{"compound": "Pb4Se3Te (100)", "space_group": "#11", "system": "film 10.1 angstroms in thickness", "method": "HSE06 hybrid DFT", "remark": "doubtful: the cells may differ in a second way, such as a distortion that only some of them made, so their differences needn't come from the stated change", "theoretical smallest direct gap [eV]": 1.611}
{"compound": "BiVO4", "space_group": "C2", "system": "(100) surface, 12.6 Å film", "method": "r2SCAN meta-GGA", "theoretical smallest direct gap [eV]": 3.202}
{"compound": "In5GaAs2Sb4", "space_group": "C2", "system": "(100) surface, 6.7 Å film", "method": "HSE06 hybrid DFT", "theoretical smallest direct gap [eV]": 0.884}
{"compound": "Hg3SeTe2 (100)", "space_group": "#119", "system": "film 6.8 angstroms in thickness", "method": "PBEsol+D3", "theoretical smallest direct gap [eV]": 0.748}
{"compound": "Zr2N2Te (11-20)", "space_group": "#194", "system": "film 3.7 angstroms in thickness", "method": "DFT (PBEsol)", "theoretical smallest direct gap [eV]": 0.888}
{"compound": "Au2BrI", "space_group": "#101", "system": "nanosheet, 4 monolayers", "method": "r2SCAN+D3(BJ)", "theoretical smallest direct gap [eV]": 0.792}
{"compound": "InAl3P2As2", "space_group": "Cm", "system": "(010) surface, 6.0 Å film", "method": "r2SCAN meta-GGA", "theoretical smallest direct gap [eV]": 0.787}
{"compound": "AuBaO2", "space_group": "#12", "method": "r2SCAN meta-GGA", "theoretical smallest direct gap [eV]": 1.796}
{"compound": "K2TlVSe4", "space_group": "I-42m", "system": "(100) surface, 7.8 Å film", "method": "r2SCAN meta-GGA", "theoretical smallest direct gap [eV]": 1.660}
{"compound": "Al2GeTe (110)", "space_group": "#122", "system": "film 10.5 angstroms in thickness", "method": "SCAN", "theoretical smallest direct gap [eV]": 1.003}
{"compound": "HgRb2GeSe4 (001)", "space_group": "#121", "system": "film 6.9 angstroms in thickness", "method": "HSE06 hybrid DFT", "theoretical smallest direct gap [eV]": 1.203}
{"compound": "Zn2CdSe3", "space_group": "#9", "method": "r2SCAN meta-GGA", "theoretical smallest direct gap [eV]": 1.506}
{"compound": "SnGe2 (110)", "space_group": "#74", "system": "11.9 Å slab, dangling bonds saturated with H", "method": "HSEsol", "theoretical smallest direct gap [eV]": 1.359}
{"compound": "Ba2OHI", "system": "slab model of the (100) surface, about 12 Å thick, orientation given in the ordered crystal's axes, with strontium in place of the outermost barium", "method": "DFT (PBEsol)", "theoretical smallest direct gap [eV]": 3.348}
{"compound": "Li2TeS3", "space_group": "P21/c", "system": "(010) surface, 5.7 Å film", "experiment": "bulk Li2TeS3 (P21/c): band gap 1.95 eV (powder, diffuse reflectance)", "method": "HSE06 hybrid DFT", "theoretical smallest direct gap [eV]": 2.316}
{"compound": "VAlO4", "space_group": "#12", "method": "HSE06 hybrid DFT", "theoretical smallest direct gap [eV]": 3.832}